{"formula": "orthorhombic intermetallic Co4Ir3", "sg": "Immm, orthorhombic", "xc": "r2SCAN", "mean atomic volume [A^3/atom]": 12.5}
{"formula": "ScMnGe", "sg": "Pnma", "xc": "r2SCAN", "mean atomic volume [A^3/atom]": 17.4}
{"formula": "tetragonal TlYOSe", "sg": "P4/nmm, tetragonal", "xc": "r²SCAN+rVV10", "mean atomic volume [A^3/atom]": 21.9}
{"formula": "Nd2PdGa12", "sg": "P4/nbm", "xc": "r2SCAN", "mean atomic volume [A^3/atom]": 19.0}
{"formula": "monoclinic CaLaCuFeO6", "sg": "Pc, monoclinic", "xc": "r²SCAN+U", "mean atomic volume [A^3/atom]": 11.2}
{"formula": "Hf3FeC", "sg": "Cmcm", "xc": "r2SCAN", "mean atomic volume [A^3/atom]": 16.4}
{"formula": "orthorhombic francium iron sulfide FrFe2S3", "sg": "Cmcm, orthorhombic", "xc": "r²SCAN+rVV10", "mean atomic volume [A^3/atom]": 25.7}
{"formula": "tetragonal intermetallic Ag9In2Bi", "sg": "P4/mmm, tetragonal", "xc": "r2SCAN", "mean atomic volume [A^3/atom]": 19.1}
{"formula": "KAc2I7", "sg": "Cmmm", "xc": "r²SCAN+rVV10", "mean atomic volume [A^3/atom]": 53.5}
{"formula": "hexagonal Sc4AuC2Bi", "sg": "P-6m2, hexagonal", "xc": "r2SCAN", "mean atomic volume [A^3/atom]": 17.8}
{"formula": "hexagonal scandium zinc tin nitride Sc4ZnSnN2", "sg": "P-6m2, hexagonal", "xc": "r2SCAN", "mean atomic volume [A^3/atom]": 16.4}
{"formula": "tetragonal intermetallic NbMnPt6", "sg": "P4/mmm, tetragonal", "xc": "r2SCAN", "mean atomic volume [A^3/atom]": 15.3}
{"formula": "hexagonal intermetallic La6FeSn2", "sg": "P-62m, hexagonal", "xc": "r2SCAN", "mean atomic volume [A^3/atom]": 31.8}
{"formula": "monoclinic Cs2PaI4Cl2", "sg": "C2/m, monoclinic", "xc": "r²SCAN+rVV10", "mean atomic volume [A^3/atom]": 41.7}
{"formula": "AlTaS4", "sg": "P2/m", "xc": "r²SCAN+rVV10", "mean atomic volume [A^3/atom]": 20.4}
{"formula": "tetragonal intermetallic CaPtIn6", "sg": "P4/mmm, tetragonal", "xc": "r2SCAN", "mean atomic volume [A^3/atom]": 25.3}
{"formula": "triclinic Ba3Si2B6O16", "sg": "P-1, triclinic", "xc": "r2SCAN", "mean atomic volume [A^3/atom]": 11.5, "expt.": "volume = 11.49 Å³/atom (298 K, diffraction)"}
{"formula": "monoclinic strontium zinc bismuth antimonide Sr2ZnBiSb", "sg": "P21/m, monoclinic", "xc": "r²SCAN+rVV10", "mean atomic volume [A^3/atom]": 32.5}
{"formula": "monoclinic rubidium cobalt indium chloride RbCoInCl6", "sg": "C2, monoclinic", "xc": "r²SCAN+U+rVV10", "mean atomic volume [A^3/atom]": 28.8}
{"formula": "Cr4GeC2S", "sg": "P-6m2", "xc": "r2SCAN", "mean atomic volume [A^3/atom]": 11.8}
{"formula": "triclinic C28H26N4O4", "sg": "P-1, triclinic", "xc": "r²SCAN+rVV10", "mean atomic volume [A^3/atom]": 9.5}
{"formula": "monoclinic indium ruthenium oxide InRuO4", "sg": "P2/c, monoclinic", "xc": "r2SCAN", "mean atomic volume [A^3/atom]": 11.6}
{"formula": "tetragonal intermetallic YPt2CuAl", "sg": "I-4m2, tetragonal", "xc": "r2SCAN", "mean atomic volume [A^3/atom]": 17.7}
{"formula": "Zn7Al5", "sg": "C2/m", "xc": "r2SCAN", "mean atomic volume [A^3/atom]": 16.0}
{"formula": "monoclinic Ba6AuI3Br2", "sg": "C2/m, monoclinic", "xc": "r²SCAN+rVV10", "mean atomic volume [A^3/atom]": 39.5}
{"formula": "ZrCu3", "sg": "Pmmn", "xc": "r2SCAN", "mean atomic volume [A^3/atom]": 14.2}
{"formula": "hexagonal WMoSe2S2", "sg": "P-6m2, hexagonal", "xc": "r²SCAN+rVV10", "mean atomic volume [A^3/atom]": 19.3}
{"formula": "monoclinic mercury gallium bromide HgGa2Br8", "sg": "C2/m, monoclinic", "xc": "r²SCAN+rVV10", "mean atomic volume [A^3/atom]": 31.7}
{"formula": "Ba2Pd4In3Ga", "sg": "P-4m2", "xc": "r2SCAN", "mean atomic volume [A^3/atom]": 24.0}
{"formula": "cubic lithium radium bismuth oxide LiRa4Bi3O12", "sg": "Im-3m, cubic", "xc": "r2SCAN", "mean atomic volume [A^3/atom]": 16.0}
{"formula": "orthorhombic intermetallic YNb6Sn6", "sg": "Immm, orthorhombic", "xc": "r2SCAN", "mean atomic volume [A^3/atom]": 21.4, "expt.": "YNb6Sn6 (P6/mmm): volume = 20.92 Å³/atom (293 K, diffraction)"}
{"formula": "triclinic C13H13N3O6", "sg": "P-1, triclinic", "xc": "r²SCAN+rVV10", "mean atomic volume [A^3/atom]": 9.0}